Formula & Space group & Case & measured & Method & Remark & Result \\
\hline
orthorhombic InB$_{3}$Sb$_{2}$As$_{2}$ & #38 & - & - & MACE-MPA-0 (machine-learned potential) & - & frequency of the lowest Γ-point optical mode (negative values denote imaginary frequencies) 46.37 cm^-1 \\
tetragonal SrNi$_{2}$As$_{2}$ & #139 & +1.5% biaxial strain in the (100) plane & - & HSE12s & - & frequency of the lowest Γ-point optical mode (negative values denote imaginary frequencies) 30.05 cm^-1 \\
L12 Pt3Ag & Pm-3m & -1.6% uniaxial strain along [001] & - & r2SCAN & - & frequency of the lowest Γ-point optical mode (negative values denote imaginary frequencies) 115.5 cm^-1 \\
cubic TaNi$_{2}$Ga & #225 & - & - & PET-OMAD-S (machine-learned potential) & - & frequency of the lowest Γ-point optical mode (negative values denote imaginary frequencies) 135.7 cm^-1 \\
Sr2ScSbO6 & I4/m & - & - & r2SCAN & - & frequency of the lowest Γ-point optical mode (negative values denote imaginary frequencies) -47.42 cm^-1; ε$_{∞}$ (isotropic average) 3.893; n$_{∞}$ (orientational average) 1.973; optical anisotropy Δn (n$_{e}$ − n$_{o}$) 0.020 \\
rhombohedral Hg$_{4}$Zn$_{3}$Se$_{2}$Te$_{5}$ & #160 & +1.6% biaxial strain in the (11-20) plane & - & PET-OMAD-S (machine-learned potential) & - & frequency of the lowest Γ-point optical mode (negative values denote imaginary frequencies) 14.92 cm^-1 \\
orthorhombic GeTe & #31 & - & - & LDA & doubtful & frequency of the lowest Γ-point optical mode (negative values denote imaginary frequencies) -57.62 cm^-1 \\
tetragonal Hf$_{2}$RhCu$_{3}$ & #99 & at 16 GPa & - & HSE06 & - & frequency of the lowest Γ-point optical mode (negative values denote imaginary frequencies) 88.00 cm^-1 \\
α-quartz GeO2 & P3121 & +1.6% uniaxial strain along [1-100], other dimensions held & unstrained GeO2 (P42/mnm): electronic permittivity = 4.1 (in the basal plane); unstrained GeO2 (quartz, P3121): refractive index = 1.735 & PBEsol & - & frequency of the lowest Γ-point optical mode (negative values denote imaginary frequencies) 110.6 cm^-1; ε$_{∞}$ (isotropic average) 3.179; n$_{∞}$ (orientational average) 1.783 \\
Ba2LaRuO6 & R-3 & - & - & HSE06 & not the ground state; doubtful: two programs disagree under PBEsol & frequency of the lowest Γ-point optical mode (negative values denote imaginary frequencies) 35.14 cm^-1 \\
rhombohedral Ra$_{2}$LaSbO$_{6}$ & #148 & - & - & PBEsol & - & frequency of the lowest Γ-point optical mode (negative values denote imaginary frequencies) 17.80 cm^-1; ε$_{∞}$ (isotropic average) 4.476; n$_{∞}$ (orientational average) 2.116; optical anisotropy Δn (n$_{e}$ − n$_{o}$) -0.006 \\
cubic Mg$_{4}$TeSe$_{3}$ & #221 & - & - & PBEsol & - & frequency of the lowest Γ-point optical mode (negative values denote imaginary frequencies) 51.52 cm^-1 \\
monoclinic CuNbO$_{3}$ & #12 & - & - & r2SCAN & - & frequency of the lowest Γ-point optical mode (negative values denote imaginary frequencies) 37.16 cm^-1 \\
trigonal Rb$_{2}$TiCl$_{6}$ & #164 & on the lattice of Cs2TiCl6 & - & PBEsol & - & frequency of the lowest Γ-point optical mode (negative values denote imaginary frequencies) 31.44 cm^-1; ε$_{∞}$ (isotropic average) 3.269; n$_{∞}$ (orientational average) 1.808; optical anisotropy Δn (n$_{e}$ − n$_{o}$) -0.015 \\
NiAs-type PtSn & - & - & - & AM05 & - & frequency of the lowest Γ-point optical mode (negative values denote imaginary frequencies) 77.54 cm^-1 \\
trigonal Cs$_{3}$As$_{2}$Cl$_{9}$ & #164 & - & - & PBEsol & - & frequency of the lowest Γ-point optical mode (negative values denote imaginary frequencies) 41.76 cm^-1; mean κ$_{lat}$ (T = 300 K) 0.360 W/m·K; κ$_{lat}$ ⊥ c at room temperature 0.366 W/m·K; c-axis component of the lattice thermal conductivity tensor at room temperature 0.349 W/m·K; lattice thermal conductivity (κ$_{xx}$ + κ$_{yy}$ + κ$_{zz}$)/3 at room temperature with one isotope per element 0.361 W/m·K \\
K2MgGeTe4 & I-42m & on the lattice of K2MgSnTe4 & - & PBEsol & - & frequency of the lowest Γ-point optical mode (negative values denote imaginary frequencies) 48.71 cm^-1 \\
Cs2SnCl2I2 & I4/mmm & +1.6% biaxial strain in the (100) plane, other dimensions held & - & r2SCAN & - & frequency of the lowest Γ-point optical mode (negative values denote imaginary frequencies) -93.49 cm^-1 \\
rhombohedral CdHg$_{2}$Be$_{2}$Te$_{5}$ & #160 & - & - & PET-OMAD-S (machine-learned potential) & - & frequency of the lowest Γ-point optical mode (negative values denote imaginary frequencies) 12.80 cm^-1 \\
ZnPS3 & C2/m & - & - & r²SCAN+D3(BJ) & - & frequency of the lowest Γ-point optical mode (negative values denote imaginary frequencies) 56.89 cm^-1 \\
monoclinic Hf$_{2}$Pt$_{2}$ZnHg & #12 & +1.6% biaxial strain in the (001) plane, other dimensions held & - & PBEsol & - & frequency of the lowest Γ-point optical mode (negative values denote imaginary frequencies) 50.27 cm^-1 \\
Cd3Zn3SeTe5 & P3m1 & +1% uniaxial strain along [0001] & - & PET-MAD-S 1.6+D3(BJ) (machine-learned potential) & - & frequency of the lowest Γ-point optical mode (negative values denote imaginary frequencies) 20.69 cm^-1 \\
rhombohedral Lu$_{2}$PbF$_{2}$ & #166 & - & - & r²SCAN+D3(BJ) & - & frequency of the lowest Γ-point optical mode (negative values denote imaginary frequencies) 29.61 cm^-1 \\
orthorhombic MoPAs & #36 & -2.25% biaxial strain in the (001) plane & - & MACE-MPA-0 (machine-learned potential) & - & frequency of the lowest Γ-point optical mode (negative values denote imaginary frequencies) 134.5 cm^-1 \\